When Tl2Te (space group C2/c) is calculated with BEEF-vdW, the volume is 38.1 Å³/atom. When it is measured, the volume is 32.68 Å³/atom (293 K, diffraction).
We ran r2SCAN+D4 on KEuGeS4 (space group P2_1) and found that its volume is 25.9 Å³/atom. Experiment gives it a volume of 25.33 Å³/atom (167 K, diffraction).
When Co2MnSn (space group Fm-3m) is calculated with revPBE+D3, the volume is 12.9 Å³/atom. As measured, it has a volume of 13.57 Å³/atom (diffraction).
We ran optB86b-vdW on L12 ThRh3 and found that its volume is 17.3 Å³/atom. As measured, it has a volume of 17.82 Å³/atom (diffraction).
When KFeO2 (potassium monoferrite) (space group Pbca) is calculated with PBEsol, the volume is 15.2 Å³/atom. Experiment gives it a volume of 15.55 Å³/atom (diffraction).
When monoclinic dilithium carbonate is calculated with PBE, the volume is 10.1 Å³/atom. Measurements on Li2CO3 (C2/c) find a volume of 9.74 Å³/atom (diffraction).
When trirutile zinc tantalate is calculated with r2SCAN+rVV10, the volume is 11.4 Å³/atom. When ZnTa2O6 (Pbcn) is measured, the volume is 11.32 Å³/atom (diffraction).
When CrF3 (chromium trifluoride) (space group R-3c) is calculated with LDA, the volume is 10.9 Å³/atom.
When NaCl-type samarium monosulphide (4f electrons in the valence) is calculated with HSE06, the volume is 26.8 Å³/atom. Experiment gives it a volume of 23.15 Å³/atom (diffraction).
We ran revPBE+D3 on Cu3Au-type ScPt3 and found that its volume is 15.2 Å³/atom. As measured, it has a volume of 15.50 Å³/atom (diffraction).
When inverse spinel copper(II) ferrite (space group Imma) is calculated with r2SCAN, the volume is 10.5 Å³/atom.
When orthorhombic lithium gallium sulfide is calculated with rVV10, the volume is 20.4 Å³/atom. Experiment gives it a volume of 19.90 Å³/atom (diffraction).
We ran LDA on zircon-type yttrium orthoarsenate (space group I4_1/amd) and found that its volume is 12.6 Å³/atom. As measured, it has a volume of 12.40 Å³/atom (diffraction).
When CsCl-type IrAl is calculated with HSE06, the volume is 13.3 Å³/atom.
We ran MACE-MPA-0 (a learned potential that was trained on PBE), at its own relaxed structure and not DFT's on rhombohedral titanium(III) fluoride (remark: in space group Pm-3m) and found that its volume is 15.5 Å³/atom. Measurements on it find a volume of 14.53 Å³/atom (diffraction).
When rock-salt yttrium mononitride is calculated with LDA, the volume is 14.0 Å³/atom. In experiments on it, the volume is 14.50 Å³/atom (diffraction).
We ran BLYP on spinel ZnCr2Se4 and found that its volume is 22.5 Å³/atom.
When rhombohedral elemental antimony is calculated with MS2, the volume is 29.9 Å³/atom. Measurements on it find a volume of 29.99 Å³/atom (78 K, diffraction).
When Bi2O2Se (bismuth oxyselenide) (space group I4/mmm) is calculated with revPBE+D3, the volume is 18.2 Å³/atom. In the lab, Bi2O2Se (I4/mmm) shows a volume of 18.49 Å³/atom (diffraction).
We ran HSE06 on KBaB5O9 (space group P2_1/c) and found that its volume is 12.7 Å³/atom. When KBaB5O9 (P21/c) is measured, the volume is 12.29 Å³/atom (296 K, diffraction).
When Ba2BiInSe5 (space group Cmc21) is calculated with BLYP, the volume is 33.9 Å³/atom. In the lab, it shows a volume of 30.29 Å³/atom (293 K, diffraction).
When hexagonal lanthanum oxysulphide is calculated with rev-vdW-DF2, the volume is 19.6 Å³/atom. In the lab, it shows a volume of 19.70 Å³/atom (diffraction).
We ran vdW-DF-cx on CsGdZnTe3 (space group Cmcm) and found that its volume is 35.3 Å³/atom. Experimentally, it has a volume of 35.98 Å³/atom (153 K, diffraction).
When A15 trivanadium silicide is calculated with r2SCAN, the volume is 12.9 Å³/atom. When V3Si (Pm-3n) is measured, the volume is 13.03 Å³/atom (diffraction).
When monoclinic tungsten(IV) oxide is calculated with SCAN, the volume is 11.0 Å³/atom. Experimentally, it has a volume of 11.09 Å³/atom (diffraction).
We ran revTPSS on 3R-zirconium(II) chloride (remark: it relaxed far from the starting structure) and found that its volume is 26.9 Å³/atom. Measurements on ZrCl2 (R3m) find a volume of 21.33 Å³/atom (diffraction).
When K3SmAs2S8 (space group C2/c) is calculated with SCAN, the volume is 27.8 Å³/atom. Experiment gives it a volume of 27.49 Å³/atom (220 K, diffraction).
When orpiment (diarsenic trisulfide) is calculated with optB86b-vdW, the volume is 22.9 Å³/atom. In the lab, As2S3 (P21/c) shows a volume of 23.14 Å³/atom (diffraction).
When delafossite CoPdO2 (space group R-3m) is calculated with AM05, the volume is 10.1 Å³/atom.
When BaGa2Ge2O8 (space group P2_1/c) is calculated with BLYP, the volume is 16.9 Å³/atom. In experiments on it, the volume is 15.61 Å³/atom (diffraction).
When beta-sodium ferrite is calculated with revPBE, the volume is 14.3 Å³/atom. Experimentally, it has a volume of 13.60 Å³/atom (diffraction).
When B2 ZrIr is calculated with PBE, the volume is 18.1 Å³/atom. In the lab, it shows a volume of 18.26 Å³/atom (diffraction).